Calculated properties

compound, symmetry, functional, volume [A^3/atom], measured
Nb, Pm-3n, SevenNet-l3i5 (machine-learned potential), 19, Nb (Im-3m): volume = 18.56 Å³/atom (diffraction)